* monoclinic Ni3Sn2Bi2 (C2/m), (001) biaxial strain, ε = +1.5%: DFT-PBEsol average DOS within approximately ±0.2 eV of the Fermi level 0.469 states/eV per atom, strain energy 3.446 meV/atom, half-trace of the in-plane stress tensor (compression negative) 1.992 GPa
* tetragonal Zr2AsN2 (I4/mmm), pressure: 2 GPa: DFT-r2SCAN average DOS within approximately ±0.2 eV of the Fermi level 0.231 states/eV per atom
* tetragonal La2IrCuSb4 (P-4m2): PBE+SOC average DOS within approximately ±0.2 eV of the Fermi level 0.667 states/eV per atom
* 3R-tantalum(IV) selenide: PBE+D3(BJ) average DOS within approximately ±0.2 eV of the Fermi level 0.782 states/eV per atom, average Fermi velocity 2.765 10⁵ m/s, unscreened plasma energy averaged over polarisation directions 2.935 eV, free-carrier plasma energy in the ab plane 3.471 eV, free-carrier plasma energy in the c direction 1.319 eV, directionally averaged resistivity–mean free path product 16.84 10⁻¹⁶ Ω m² [measured: TaSe2 (P63/mmc): plasma energy 0.746 eV (single crystal, along c, polarised reflectivity), plasma energy 0.746 eV (along c, from the spectral weight below 2,000 cm⁻¹, by infrared reflectivity, on a single crystal)]
* body-centered tetragonal elemental tin (I4/mmm), (110) biaxial strain, ε = +2.4%: LAK average DOS within approximately ±0.2 eV of the Fermi level 0.534 states/eV per atom, average Fermi velocity 15.13 10⁵ m/s, half-trace of the in-plane stress tensor (compression negative) 0.562 GPa
* Au2PbP2 (Cmcm), +1.5% biaxial strain in the (010) plane, other dimensions held: DFT-PBE average DOS within approximately ±0.2 eV of the Fermi level 0.353 states/eV per atom, strain energy 5.626 meV/atom, half-trace of the in-plane stress tensor (compression negative) 2.618 GPa
* orthorhombic FeCoPdNi (Pmmm): DFT-PBEsol average DOS within approximately ±0.2 eV of the Fermi level 0.727 states/eV per atom, average Fermi velocity 3.251 10⁵ m/s, degree of spin polarisation around E_F -61.29 %, maximum local spin moment 2.850 Bohr magnetons
* trigonal Ge2InSbTe5 (P3m1), -0.8% strain applied along the [1-100] axis: rVV10 average DOS within approximately ±0.2 eV of the Fermi level 0.345 states/eV per atom, strain energy 0.293 meV/atom, stress along the uniaxial loading direction (positive for tension) -0.342 GPa
* orthorhombic PtCoB2 (Pmn21): rSCAN average DOS within approximately ±0.2 eV of the Fermi level 0.381 states/eV per atom
* trigonal InGaNBi (P3m1): DFT (LDA) average DOS within approximately ±0.2 eV of the Fermi level 0.204 states/eV per atom, average Fermi velocity 9.379 10⁵ m/s
* monoclinic tungsten diarsenide (C2/m), with the lattice vectors of NbAs2: DFT-PBEsol average DOS within approximately ±0.2 eV of the Fermi level 0.446 states/eV per atom
* titanium(III) nitride: RPBE average DOS within approximately ±0.2 eV of the Fermi level 0.442 states/eV per atom, average Fermi velocity 6.799 10⁵ m/s